Computed values

CoRh3Te4Br4 in #160 by rVV10 => volume 25.6 Å³/atom
ordered Zr0.75Ti1.25Si in #6 by r²SCAN => volume 17.0 Å³/atom
PbGeN6Br2 in Pm by SevenNet-l3i5 (machine-learned potential) => volume 19.5 Å³/atom
Ti2BN in Cmcm by r²SCAN => volume 10.1 Å³/atom
Ag2CdSiS3Te in #8 by PET-OMat-S (machine-learned potential) => volume 24.8 Å³/atom
Al2GaB3N6 in P31m by MACE-MPA-0 (machine-learned potential) => volume 8.4 Å³/atom
Ba6ZrO8 (barium zirconium oxide) in #225 by r²SCAN => volume 20.8 Å³/atom
Hf3NbO in R-3m by r²SCAN => volume 17.4 Å³/atom
GaBN2 in P-4m2 by HSE => volume 8.3 Å³/atom
Co3TlInO8 (cobalt thallium indium oxide) in #8 by HSE => volume 10.6 Å³/atom
CuAl4 in R-3m by r²SCAN => volume 14.9 Å³/atom
SrNi2Ge2 (strontium nickel germanide) in #69 by MACE-MPA-0 (machine-learned potential) => volume 18.1 Å³/atom
Sc4AlSeS2 in #10 by r²SCAN => volume 19.5 Å³/atom
CdZn2Se3 (cadmium zinc selenide) in #11 by r2SCAN+D3(BJ) => volume 23.1 Å³/atom
La3Pd2Ag in R-3c by r2SCAN+D3(BJ)-ATM => volume 28.2 Å³/atom
TaPt2Se2S3Te in #8 by r2SCAN+D3(BJ) => volume 21.3 Å³/atom
BaPt2Al2 intermetallic in #129 by r2SCAN+SOC => volume 20.9 Å³/atom
BeCd3S4 (beryllium cadmium sulfide) in #121 by GGA-PBEsol => volume 21.5 Å³/atom
Ti4Ta4W3 intermetallic in #12 by PET-OMat-S (machine-learned potential) => volume 17.2 Å³/atom
Sc2Hf2Ir3 in C2/m by PET-MAD-S 1.6 (machine-learned potential) => volume 19.0 Å³/atom
Ta3WAl12 intermetallic in #71 by r²SCAN => volume 15.4 Å³/atom
half-Heusler MgCuSb in #216 by PET-OMat-S (machine-learned potential) => volume 20.2 Å³/atom; vs observed: volume 19.55 Å³/atom (diffraction)
ordered BeGeP0.5SbAs0.5 in #1 by r²SCAN => volume 21.8 Å³/atom
Sc3AgAl3Ge2 (scandium silver aluminum germanide) in #189 by PET-OMat-S (machine-learned potential) => volume 18.3 Å³/atom